At the DFT-r2SCAN level, Cd2 S1 Te2 Zn1 (Imm2) shows a lowest ω$_{opt}$(Γ) (< 0 if imaginary) of 33.63 cm^-1, an average lattice thermal conductivity at room temperature of 3.664 W/m-K and an average lattice thermal conductivity of the isotopically pure crystal at room temperature of 3.724 W/m-K. According to DFT-HSE06, Ni2 Pt2 Ti1 (C2/m) has a bulk modulus of 229 GPa. According to DFT-PBEsol, MnCo2InGa2 (I4/mmm) has an enthalpy of mixing ΔH$_{mix}$ from the P4/mmm end members MnCo$_2$Ga$_3$ and MnCo$_2$In$_3$ of 33.64 meV per atom, a polycrystalline Poisson's ratio ν (Hill average) of 0.296, a longitudinal wave velocity of the polycrystalline aggregate of 5.120 km s⁻¹, an isotropic aggregate V$_S$ of 2.755 km s⁻¹ and a Debye temperature Θ$_D$ from the average sound velocity of 388.7 K. According to DFT-r2SCAN, Hf1 N1 Sc1 (P$\bar{6}$m2) has a phonon resistivity ρ$_{ph}$ perpendicular to c at room temperature of 32.03 uOhm cm, a ρ$_{ph}$(300 K) along c of 43.22 uOhm cm, an EPC constant λ of 0.177 and an electronic MFP λ$_e$ (T = 300 K) of 9.190 nm. According to DFT-HSE06, ScAgTe2 (P-3m1) has a computed band-gap energy of 0.91 eV. At the TPSSh level, CdZnSeTe (Cc) shows a computed band-gap energy of 1.64 eV. According to HSE12, CdHfN2 (R-3m) (-1.6% biaxial strain in the (0001) plane) has a computed smallest direct gap of 3.729 eV, an E$_{strained}$ − E$_{unstrained}$ of 10.45 meV per atom and an average in-plane stress (tensile positive) of -8.279 GPa. According to CHGNet 0.3.0+D3(BJ) (machine-learned potential), strontium stannate (Cmcm) (-0.8% uniaxial strain along [100]) has an E$_{strained}$ − E$_{unstrained}$ of 0.548 meV per atom and a uniaxial stress (tension positive) of -1.651 GPa. According to DFT-PBEsol, Cs1 Rb3 Te2 (P$\bar{4}$m2) has a bulk modulus of 12 GPa. According to DFT-PBEsol, KLaS2 (R-3m) (+1.5% uniaxial strain along [1-100]) (remark: without LO-TO splitting) has a maximum zone-center phonon frequency (no LO-TO splitting) of 236 cm^-1. At the DFT-r2SCAN level, Au1 Hf2 Mn1 (P4/mmm) shows a volumetric mass density of 14.46 g/cm3, a ⟨d$_{NN}$⟩ of 2.785 Å, an a of 3.219 Å and an average distance from the Mn site to its 8 nearest neighbors of 2.734 Å. At the DFT-HSE06 level, Ge1 Mg2 P4 Sn1 (I$\bar{4}$) shows a computed band-gap energy of 2.29 eV. According to AM05, rock-salt zinc oxide (+1% uniaxial strain along [001]) has an E$_{strained}$ − E$_{unstrained}$ of 0.358 meV per atom and a uniaxial stress (tension positive) of 1.150 GPa. According to DFT (LDA), Al2 B1 (P$\bar{3}$m1) (on the lattice of Al2C) has a lowest ω$_{opt}$(Γ) (< 0 if imaginary) of 284.6 cm^-1. According to DFT-HSE06, Al1 O4 W1 (C2/m) has a computed band-gap energy of 2.34 eV. At the HSEsol level, L12 Fe$_3$Ga (Pm$\bar{3}$m) shows a magnetization M of 2.00 Bohr magnetons per atom. According to DFT-r2SCAN, Mg2 S3 Te1 Zn2 (P3m1) has a computed band-gap energy of 0.67 eV. According to SevenNet-0 (machine-learned potential), PdRuF6 (R-3) (+0.5% biaxial strain in the (0001) plane) (remark: without LO-TO splitting) has a maximum zone-center phonon frequency (no LO-TO splitting) of 501 cm^-1. At the rev-vdW-DF2 level, sulfur (C222$_1$) (+0.75% biaxial strain in the (001) plane) shows an E$_{strained}$ − E$_{unstrained}$ of -0.067 meV per atom and an average in-plane stress (tensile positive) of 0.186 GPa. According to AM05, Mo1 O6 W1 (R3m) has a C33 of 207.8 GPa, a C44 of 27.47 GPa, a polycrystalline Poisson's ratio ν (Hill average) of 0.380, a longitudinal wave velocity of the polycrystalline aggregate of 5.836 km s⁻¹, an isotropic aggregate V$_S$ of 2.566 km s⁻¹ and a Debye temperature Θ$_D$ from the average sound velocity of 357.7 K. Measurements on NaFeO2 (R-3m) find a saturation moment per atom of 1.25 μB (in a saturating field, pulsed-field magnetization to 25 T). At the optPBE-vdW level, α-sodium ferrite (R$\bar{3}$m) (remark: not the ground state) shows a magnetization M of 1.22 Bohr magnetons per atom. According to DFT-r2SCAN, rhombohedral lanthanum ferrite (-1.2% biaxial strain in the (0001) plane) has a strain component in the direction normal to (0001) of 0.739 %. At the DFT-r2SCAN level, In2PAs (R3m) (+3% biaxial strain in the (0001) plane, other dimensions held) shows a computed band-gap energy of 0.15 eV. At the DFT-PBEsol level, Al4N2PSb (Pm) (+1% uniaxial strain along [001]) shows an a of 5.793 Å, a b lattice parameter of 3.511 Å, a c-axis length of 6.364 Å, a volumetric mass density of 3.704 g/cm3, a ⟨d$_{NN}$⟩ of 2.065 Å and a distance from antimony to the closest atom in its first coordination shell of 2.584 Å. According to SevenNet-l3i5 (machine-learned potential), K2H2SSe (Pm) has a lowest ω$_{opt}$(Γ) (< 0 if imaginary) of 59.86 cm^-1. According to PET-OMAD-S (machine-learned potential), Bi1 N3 Nb3 Ta1 (Cm) has a bulk modulus of 141 GPa. At the DFT-r2SCAN level, TaPd (P4/nmm) (+1.6% uniaxial strain along [100]) shows a cell volume per atom of 16.4 Å³/atom. At the r2SCAN+D3(BJ) level, S2 Se2 Sn1 W1 (P$\bar{6}$m2) shows an electronic density of states near the Fermi level (within about 0.2 eV) of 0.261 states/eV per atom. At the DD-RSH-CAM level, F1 O2 Sb1 (Cc) shows a computed band-gap energy of 4.06 eV. At the DFT-PBEsol level, YRuRh2C (P4/mmm) shows a computed band-gap energy of 0.00 eV. At the DFT-r2SCAN level, SiGe (Imm2) shows a cell volume per atom of 22.5 Å³/atom. At the DFT-HSE06 level, Fe2RuZn3 (P4/mmm) (on the lattice of Fe2RuAl3) (remark: doubtful: it relaxed to a cell whose proportions differ from the given one's by over 8%) shows a computed band-gap energy of 0.00 eV.